Simulation summary

Q: What does PBEsol+U give for BST 50/50 (BaSrTi2O6) [Pm, #6] (at a pressure of 2 GPa) (remark: doubtful)?
A: The calculated band gap is 2.20 eV.
When Ba0.5Sr0.5TiO3 (alloy, Pm-3m) is measured, the optical gap is 3.96 eV (film).

Q: What does DFT-PBEsol give for Ba2LaTaO6 [C2/m]?
A: The mean bond length between the La site and its 6 nearest neighbours is 2.372 angstrom.

Task: estimate the DFT-r2SCAN result for BaCdAsF [P4/nmm].
Answer: V/N 23.6 A^3/atom

Q: What does rev-vdW-DF2 give for carbon (C) [Fmmm, #69] (uniaxial strain ε = -1% along [100])?
A: The lattice parameter along the a axis is 2.442 angstrom, the unit cell dimension b is 4.277 angstrom, the length of lattice vector c is 6.676 angstrom, the theoretical density is 2.288 g/cm^3, the nearest-neighbor distance averaged over all atoms is 1.415 angstrom and the minimum first-shell distance around C is 1.415 angstrom.
Experimentally, C (Fmmm) has a = 2.456, b = 4.254, c = 6.696 Å (diffraction, on the paper's own axes). Experimentally, unstrained C (lonsdaleite (hexagonal diamond), P63/mmc) has a density of 3.51 g/cm³ (calculated density).

Q: What does DFT-PBEsol give for Sb2AlNP2 [P3m1, #156]?
A: The elastic stiffness coefficient c33 is 92.01 GPa and the elastic stiffness coefficient c44 is 18.05 GPa.

Q: What does MACE-MPA-0 (machine-learned potential) give for Heusler MgNi2In (under biaxial strain of -1.5% in the (001) plane)?
A: The V/N is 14.7 A^3/atom.

Q: What does DFT-PBE give for Pb3HfSn2O9 [Cmmm, #65]?
A: The ΔE_f is -1.63 eV per atom.

Task: estimate the DFT-PBEsol result for Fe3Al3Se4O4 [R3m, #160] (constrained to the Fe3Al3S4O4 lattice).
Answer: calculated band gap 0.00 eV

Task: estimate the LDA+U result for an isolated sheet of plumbous oxide (PbO).
Answer: electron affinity 2.44 eV

Q: What does DFT-PBE give for InGaNAs [Cm, #8]?
A: The ΔE_f is 0.08 eV per atom.

Q: What does optB86b-vdW give for ordered PbS0.25Se0.75 [P4/mmm, #123] (remark: doubtful: it includes the strain energy of another functional's geometry)?
A: The ΔE_f is -0.60 eV per atom.

Q: What does PET-OMAD-S (machine-learned potential) give for TiMo2 [I4/mmm, #139]?
A: The bulk modulus B is 191 GPa.

Q: What does GFN1-xTB (tight binding) give for rock-salt gallium mononitride?
A: The V/N is 11.0 A^3/atom.
In experiments on GaN (P63mc), the volume is 11.52 Å³/atom (diffraction).

Task: estimate the DFT-PBEsol result for pyrophanite (manganese metatitanate).
Answer: calculated band gap 1.13 eV

Task: estimate the PBE+D2 result for CuI [Fm-3m].
Answer: V/N 22.3 A^3/atom
Experimentally, CuI (F-43m) has a volume of 29.08 Å³/atom (diffraction).

Q: What does r2SCAN0 give for K2SnTe3 [Cmce, #64]?
A: The calculated E_g (direct) is 2.469 eV.

Q: What does HSE06@PBE give for Tl2Na2OBr2 [I4/mmm, #139]?
A: The calculated E_g (direct) is 1.635 eV.

Q: What does PET-MAD-S 1.6 (machine-learned potential) give for body-centered tetragonal zinc monoxide?
A: The Hill-averaged shear modulus G_H is 34.46 GPa, the Hill Young's modulus E_H is 95.42 GPa, the elastic stiffness coefficient c11 is 157.6 GPa, the elastic stiffness coefficient c12 is 107.4 GPa, the elastic stiffness coefficient c13 is 127.5 GPa and the elastic stiffness coefficient c33 is 245.5 GPa.
In experiments on ZnO (P63mc), the Young's modulus is 124 GPa (298 K). In experiments on ZnO (zincite, P63mc), the shear modulus is 46.3 GPa (single crystal, 298 K, constant electric field).

Q: What does DFT-PBEsol give for ordered Ta0.5Nb0.5P [Pc, #7] (+2% biaxial strain in (001), no Poisson relaxation) (remark: without LO-TO splitting)?
A: The highest Γ-point phonon frequency is 384 cm^-1.

Task: estimate the DFT-PBEsol result for Nb3Si [P42/n] (on the lattice of Zr3Si).
Answer: density of electronic states g(E) within roughly 0.4 eV on either side of the Fermi level 0.861 states/eV per atom

Q: What does AM05 give for K2CuFeCl6 [P4/mmm]?
A: The net magnetic moment μ is 0.42 Bohr magnetons per atom.

Q: What does PBE0@PBE give for an isolated sheet of SnBiSbTe4?
A: The electron affinity is 4.03 eV.

Task: estimate the PET-OMAD-S (machine-learned potential) result for Sc3InBN5 [I4mm, #107] (remark: without LO-TO splitting).
Answer: highest Γ-point phonon frequency 1098 cm^-1

Q: What does DFT-PBEsol give for CuZr [Cm] (-0.5% biaxial strain in the (001) plane)?
A: The V/N is 16.8 A^3/atom.